{"compound": "Lu4S3", "space_group": "R-3m", "method": "r2SCAN+rVV10", "heat of formation [eV atom⁻¹]": -1.80}
{"compound": "Ca2GeV2O8", "space_group": "C2/m", "method": "r2SCAN+U", "heat of formation [eV atom⁻¹]": -2.72}
{"compound": "Ga2AlAsTe3", "space_group": "P1", "method": "r2SCAN", "heat of formation [eV atom⁻¹]": -0.43}
{"compound": "LaIrO3", "space_group": "Pnma", "method": "r2SCAN", "heat of formation [eV atom⁻¹]": -2.23}
{"compound": "Mg6Cd3Tl", "space_group": "P21/m", "method": "r2SCAN", "heat of formation [eV atom⁻¹]": -0.07}
{"compound": "LaCu2Ga2", "space_group": "I4/mmm", "method": "r2SCAN", "heat of formation [eV atom⁻¹]": -0.48}
{"compound": "V2CoSrBa2F14", "space_group": "C2/c", "method": "r2SCAN+U", "heat of formation [eV atom⁻¹]": -3.57}
{"compound": "ZnPt3Hf2", "space_group": "P-3m1", "method": "r2SCAN", "heat of formation [eV atom⁻¹]": -0.99}
{"compound": "Gd2BaSe4", "space_group": "Pnma", "method": "r2SCAN", "heat of formation [eV atom⁻¹]": -2.28}
{"compound": "Ru6Bi4O19", "space_group": "R3", "system": "NM calculation", "method": "r2SCAN", "heat of formation [eV atom⁻¹]": -1.13}
{"compound": "Co2Si3", "space_group": "P-4c2", "method": "r2SCAN", "heat of formation [eV atom⁻¹]": -0.17}
{"compound": "Y3CBi", "space_group": "Cmmm", "method": "rev-vdW-DF2", "heat of formation [eV atom⁻¹]": -0.65}
{"compound": "ordered Cd0.5Zn0.5Te", "space_group": "I-42d", "method": "r2SCAN+rVV10", "heat of formation [eV atom⁻¹]": -0.52}
{"compound": "CuK2Br3", "space_group": "Pnma", "method": "HSE06", "heat of formation [eV atom⁻¹]": -1.44}
{"compound": "BaB4O7", "space_group": "Pnma", "method": "r2SCAN", "heat of formation [eV atom⁻¹]": -2.81}
{"compound": "scandium nickel borocarbide (ScNi2B2C)", "space_group": "I4/mmm", "method": "r2SCAN", "heat of formation [eV atom⁻¹]": -0.54}
{"compound": "GaCd2CuTe4", "space_group": "I-42m", "method": "HSEsol", "heat of formation [eV atom⁻¹]": -0.45}
{"compound": "BeK4As2", "space_group": "R-3m", "method": "r2SCAN+rVV10", "heat of formation [eV atom⁻¹]": -0.55}
{"compound": "Ga9Ru2Y3", "space_group": "Immm", "method": "r2SCAN", "heat of formation [eV atom⁻¹]": -0.64}
{"compound": "Ga4Ca2Si5O18", "space_group": "Cccm", "method": "r2SCAN", "heat of formation [eV atom⁻¹]": -2.75}
{"compound": "aluminum vanadate (AlVO4)", "space_group": "P3121", "method": "r2SCAN", "heat of formation [eV atom⁻¹]": -2.83}
{"compound": "NiAs-type titanium monoantimonide", "space_group": "P63/mmc", "method": "r2SCAN", "heat of formation [eV atom⁻¹]": -0.56, "observed": "formation enthalpy = -126.6 kJ/mol (powder, 298 K, high-temperature direct synthesis calorimetry)"}
{"compound": "V5Mg8O16", "space_group": "P1", "method": "r2SCAN", "heat of formation [eV atom⁻¹]": -2.80}
{"compound": "MgCr4Se8", "space_group": "F-43m", "method": "r2SCAN", "heat of formation [eV atom⁻¹]": -0.83}